Computed values

Ti (P6/mmm) (+1% uniaxial strain along [0001], other dimensions held) was studied in WC, where its ⟨vF⟩ equals 2.204 10⁵ m/s.
Within TM, rhombohedral In2ZnAg (R-3m) is found to have a density of states within about 0.2 eV of the Fermi energy of 0.337 states/eV per atom.
Y3Sc2SiTe5 (C2/m) (-1.6% biaxial strain in the (010) plane) was studied in r2SCAN meta-GGA, where its density of states within about 0.4 eV of the Fermi energy equals 0.285 states/eV per atom, its strain energy equals 6.743 meV/atom and its avg. in-plane stress (+ = tension) equals -2.401 GPa.
monoclinic SnSr2Cl8 (C2/m) was studied in r2SCAN meta-GGA, where its median optical transition energy E_med equals 9.301 eV.
Within MACE-MPA-0+D3(BJ) (machine-learned potential), tetragonal As3Cl14Br (I4/m) is found to have a formation enthalpy of -0.66 eV/atom.
RbLiGeF6 (P312) (+1% biaxial strain in the (11-20) plane) was studied in HSE06 hybrid DFT, where its calculated bandgap energy equals 8.62 eV.
Within r2SCAN meta-GGA, Cs3Rb2CuBiSb (R3m) is found to have a mean atomic volume of 43.3 Å^3/atom.
monoclinic Re2V2C3 (C2/m) was studied in RPA@r2SCAN, where its formation enthalpy equals -0.14 eV/atom.
TiCu6Al (Pmm2) was studied in r2SCAN meta-GGA, where its density of states within about 0.2 eV of the Fermi energy equals 0.423 states/eV per atom.
Within HSE06 hybrid DFT, hexagonal ZnPbSSe (P6_3mc) is found to have a volumetric mass density of 5.546 g cm⁻³, an average nearest-neighbour interatomic distance of 2.531 Å, a unit-cell parameter a of 4.094 Å, a cell parameter along the c axis of 15.83 Å and an average Pb-site bond length (4 nearest neighbors) of 2.894 Å.
orthorhombic Ni4PtFe (Cmmm) (+4.5% biaxial strain in the (100) plane) was studied in r2SCAN meta-GGA, where its density of states within about 0.2 eV of the Fermi energy equals 0.793 states/eV per atom, its spin polarization around the Fermi energy equals -62.06 %, its largest single-site spin moment (m_max) equals 3.276 μB, its strain energy equals 30.83 meV/atom and its avg. in-plane stress (+ = tension) equals 8.528 GPa.
Within rev-vdW-DF2, monoclinic CoMn2S2O4 (Cm) (+1.6% uniaxial strain along [010]) is found to have a total magnetic moment per atom of 0.57 μB/atom.
B7NP6 (I-4m2) was studied in r2SCAN-L, where its calculated min. direct gap equals 0.758 eV.
vacancy-ordered double perovskite cesium hexabromotellurate(IV) (Fm-3m) was studied in HSE06 hybrid DFT, where its calculated bandgap energy equals 2.62 eV. Experimentally, it has an optical gap of 2.2 eV (optical).
Within GGA-PBEsol, orthorhombic CuBa (Pnma) is found to have a calculated bandgap energy of 0.00 eV.
orthorhombic AlHg2CuTe4 (Pmn2_1) (-3% uniaxial strain along [100]) was studied in EV93, where its median optical transition energy E_med equals 3.413 eV.
Cs2AgGeBr5Cl (I4mm) was studied in HSE06 hybrid DFT, where its bulk modulus B equals 24 GPa.
Within r2SCAN+SOC, tetragonal InCr2Hf (P4/mmm) (remark: not the ground state) is found to have a largest single-site spin moment (m_max) of 2.723 μB and a maximum absolute local orbital moment of 0.047 μB.
triclinic C11H13ClN2O (P-1) (+1% uniaxial strain along [100]) was studied in r2SCAN+D3(BJ) (remark: doubtful), where its directionally averaged hole effective mass (harmonic mean) equals 5.362 mₑ.
Within r2SCAN+D3(BJ), tetragonal elemental sulfur (I4/mmm) is found to have a calculated bandgap energy of 0.00 eV. In the lab, S (Fddd) shows a band gap of 2.6 eV (300 K).
rhombohedral Hf2SrBaO6 (R3m) was studied in GGA-PBEsol, where its mean atomic volume equals 14.1 Å^3/atom.
Within WC, orthorhombic Hf2AlKO6 (Amm2) is found to have a calculated bandgap energy of 2.60 eV.
La4CoPdN4 (Cmmm) was studied in HSE03, where its calculated bandgap energy equals 0.00 eV.
tetragonal InCuBa2O3S (P4/nmm) was studied in GGA-PBEsol, where its formation enthalpy equals -1.87 eV/atom.
Within GGA-PBEsol, tetragonal Pd3CoTi8 (P4/mmm) is found to have a mean atomic volume of 15.1 Å^3/atom.
monoclinic ZnHgCd2Te4 (Pm) was studied in DFT-LDA (remark: doubtful: the gap is so narrow that the bands may be crossed or inverted), where its calculated min. direct gap equals 0.081 eV.
Within vdW-DF3-opt1, TaGe (Immm) is found to have a mean atomic volume of 17.1 Å^3/atom.
monoclinic Al5Ag3 (Cm) (-1% biaxial strain in the (001) plane) was studied in EAM (force field), where its strain energy equals 1.522 meV/atom and its avg. in-plane stress (+ = tension) equals -1.502 GPa.
Within PET-OMat-S+D3(BJ) (machine-learned potential), HfSn2PtSe8 (P2/m) (remark: without LO-TO splitting) is found to have a maximum zone-center phonon frequency (no LO-TO splitting) of 229 cm⁻¹.
Cd4HgSe2Te3 (R3m) (+2.4% uniaxial strain along [11-20]) was studied in MACE-MPA-0 (machine-learned potential), where its strain energy equals 2.130 meV/atom and its uniaxial stress (tension positive) equals 0.829 GPa.
Within r2SCAN meta-GGA, tetragonal ordered AlAs0.875Sb0.125 (I-42m) is found to have a directionally averaged hole effective mass (harmonic mean) of 0.260 mₑ.
Within optB86b-vdW, rock-salt LaSb (Fm-3m) is found to have a mean atomic volume of 34.3 Å^3/atom. When it is measured, the volume is 33.93 Å³/atom (diffraction).